First-principles data

Within PBE, Ga2AlP3 (#119) (-2.4% (001) biaxial strain, out-of-plane dimension fixed) (remark: without LO-TO splitting) is found to have a highest phonon wavenumber at q = 0 (without LO–TO splitting) of 461 1/cm. Within PBE, NaNbS2 (P63/mmc) (-2.25% biaxial strain in the (0001) plane, other dimensions held) is found to have an elastic strain energy of 13.61 meV/atom and a ⟨σ∥⟩ (tension positive) of -5.332 GPa. Within rev-vdW-DF2, ordered W0.25Mo0.75S1.5Te0.5 (#44) (-3% (010) biaxial strain) is found to have a calculated VBM–CBM gap of 0.00 eV. A nanosheet of ordered GaSe0.25S0.75 (uniaxial ΔL/L0 = -1.6% along the in-plane direction orthogonal to a shortest lattice vector) was studied in LDA (remark: doubtful), where its ionisation energy equals 6.43 eV. Within PBE, LiGaGe (#186) (-2% (0001) biaxial strain) (remark: doubtful) is found to have a D(E) averaged from about 0.2 eV below to about 0.2 eV above EF of 0.059 states/eV per atom. CuAu-ordered Ga2PAs (P-4m2) (+1.6% biaxial strain in the (001) plane, other dimensions held) was studied in HSE06@PBE, where its calculated VBM–CBM gap equals 1.27 eV. As measured, unstrained Ga2PAs (alloy, F-43m) has a band gap of 2.0 eV (300 K). Within MACE-MPA-0 (machine-learned potential), AgCu3Pd2Sn2 (#160) (remark: without LO-TO splitting) is found to have a highest phonon wavenumber at q = 0 (without LO–TO splitting) of 179 1/cm. Within PBE+D3, a nanosheet of BiSb3Se6 (remark: doubtful) is found to have an E_vac − E_CBM of 3.97 eV. W4Mo3 (#69) (+1% (001) biaxial strain) was studied in PBEsol, where its maximum distance from Mo to its first-shell neighbors equals 2.755 Å and its strain perpendicular to the (001) plane equals -0.833 %. Within PET-MAD-S 1.6 (machine-learned potential), AlGa2SbAs2 (#156) is found to have a lowest q = 0 optical phonon frequency ν_opt (minus sign if imaginary) of 51.41 1/cm. Within r2SCAN, ordered CuIn0.5Ga0.5O2 (#10) (uniaxially strained by -3% along [100]) is found to have an electron effective mass of 0.49 m0. Within WC, CsCl-type AgZn is found to have a D(E) averaged from about 0.2 eV below to about 0.2 eV above EF of 0.242 states/eV per atom and a mean magnitude of the group velocity on the Fermi surface of 14.12 10⁵ m/s. Within PET-OMat-S (machine-learned potential), BiCuSeO (#129) (at 5 gigapascals) (remark: without LO-TO splitting) is found to have a highest phonon wavenumber at q = 0 (without LO–TO splitting) of 437 1/cm. Within LDA, rhombohedral cesium tribromogermanate (#160) is found to have a calculated VBM–CBM gap of 0.57 eV. Within PBE, In2AlAs3 (#119) (lattice fixed to that of In2AlP3) is found to have a Voigt–Reuss–Hill shear modulus of 28.47 GPa, an E_VRH of 77.26 GPa, an elastic stiffness coefficient c11 of 137.3 GPa, an elastic stiffness coefficient c12 of 56.12 GPa and an elastic stiffness coefficient c13 of 77.94 GPa. Within PBEsol, Sc2GaIn3N6 (Cm) (-1% biaxial strain in the (100) plane) is found to have a lattice parameter a of 14.13 Å, a cell length b of 3.191 Å, a c of 6.310 Å, a calculated density of 7.059 g/cc, a mean nearest-neighbour distance of 2.215 Å and a shortest In–X distance (X in the first shell) of 2.236 Å.